Calculated properties

Within r²SCAN, the (110) surface of Co5BeGa4 (P4/mmm) is found to have a surface energy of 1.79 J/m2.
BaAg7FeV7F48 (C2/m) was studied in r²SCAN (remark: the magnetic order is undecided), where its largest atomic moment equals 3.33 μB, its magnetisation equals 0.05 T and its lead of parallel spins over the best other order equals 0.0 meV per magnetic atom.
ilmenite-type MgO3Sn (R-3) was studied in r²SCAN, where its shear modulus equals 85 GPa and its Young's modulus equals 216 GPa.
Within r²SCAN+rVV10, monoclinic CaHIn8Sc7Te16 (Cm) (no spin) is found to have a density of 5.55 g/cm³, a cohesive energy of 3.82 eV/atom and a states at Fermi level of 0.04 per eV per atom.
SrSiF6 (R-3) was studied in r²SCAN, where its hole self-trapping energy equals 1.47 eV, its depth of the self-trapped hole's level equals 4.18 eV and its hole hopping barrier equals 0.15 eV.
Within r²SCAN, tetragonal Co8CuGa6LiNi8O32 (P-4m2) is found to have a density of 6.05 g/cm³, an energy above competing phases of 18 meV/atom, a cohesive energy of 4.86 eV/atom and a states at Fermi level of 0.39 per eV per atom.
trigonal S6Ta2Zn (P-31m) was studied in r²SCAN+D4, where its energy of formation equals -0.97 eV/atom.
Within r²SCAN+D3, OsI3 (P63/mcm) is found to have a net moment of 0.00 μB/atom.
orthorhombic N4OSiThY2(131) surface (Cmc2_1) was studied in r²SCAN, where its surface energy equals 1.22 J/m2.
trigonal F36KNa11Rh6 (P321) was studied in HSE (remark: the magnetic order is undecided), where its net moment equals 0.00 μB/atom.
triclinic Ca2Co3O8 (P-1) was studied in r²SCAN+U, where its density equals 4.43 g/cm³ and its energy above competing phases equals 40 meV/atom.
tetragonal ordered Ba0.5Ca0.5H2 (P4/nmm) was studied in r²SCAN, where its energy above competing phases equals 27 meV/atom.
cubic Ac4AsSe3 (Pm-3m) was studied in r²SCAN, where its bulk modulus equals 68 GPa.
Within r²SCAN, cubic AgMn4Se8 (F-43m) is found to have a bulk modulus of 49 GPa.
Within r²SCAN, Rb2Hf6N9 (R-3) is found to have a shear modulus of 57 GPa and a Young's modulus of 147 GPa.
SiO2 (P2/m) was studied in r²SCAN+rVV10, where its volume equals 14.8 Å³/atom. Measurements on SiO2 (P3221) find a volume of 12.58 Å³/atom (298 K, diffraction).
Within HSE, tetragonal BaLiN (P4_2/mmc) is found to have a theoretical least direct gap of 0.52 eV.
Within HSE, HfTe2 (Fd-3m) is found to have a theoretical band gap of 0.00 eV.
monoclinic AlAs3In2 (Cc) was studied in r²SCAN+rVV10, where its volume equals 26.1 Å³/atom.
Within r²SCAN, Zn2MnTe3 (Cmc21) is found to have a net moment of 0.00 μB/atom.
Within r²SCAN+rVV10, rhombohedral Co20Se42Ta (R-3) is found to have a net moment of 0.00 μB/atom.
Within GGA-PBEsol, monoclinic La5S5Se2 (C2/m) is found to have a bulk modulus of 69 GPa.
Within r²SCAN+rVV10, tetragonal Ga3In2Na5O10(310) surface (I-4) is found to have a surface energy of 1.31 J/m2.
hexagonal Be2C2Si (P6_3cm) was studied in r²SCAN, where its energy of formation equals -0.20 eV/atom.
trigonal O6RhTc2(20-21) surface (P-31m) was studied in r²SCAN, where its surface energy equals 1.38 J/m2.
Within r²SCAN, orthorhombic CsPt2Si2 (Fmmm) is found to have a net moment of 0.00 μB/atom.
CsPaSc2As2Te2 (R-3m) was studied in r²SCAN, where its bulk modulus equals 53 GPa.
Within r²SCAN, Ti7MoN8 (P4/mmm) is found to have a volume of 9.6 Å³/atom.
Within r²SCAN, Cr23C6-type B6Co23 is found to have a shear modulus of 82 GPa and a Young's modulus of 221 GPa.
Within r²SCAN+U, monoclinic O4TiV (C2/m) (face: (0 0 1)) is found to have an overpotential of oxygen evolution of 0.97 V, a free energy of the step from OH to O of 1.43 eV and a free energy of adsorbed OH of 0.20 eV.
N on O's site in KMg3Pd(AsO4)3 (C2/c) was studied in r²SCAN, where its room-temperature width of the acceptor's emission band equals 0.61 eV.
Within r²SCAN, cubic O3RbW(210) surface (Pm-3m) is found to have a work function of 2.36 eV.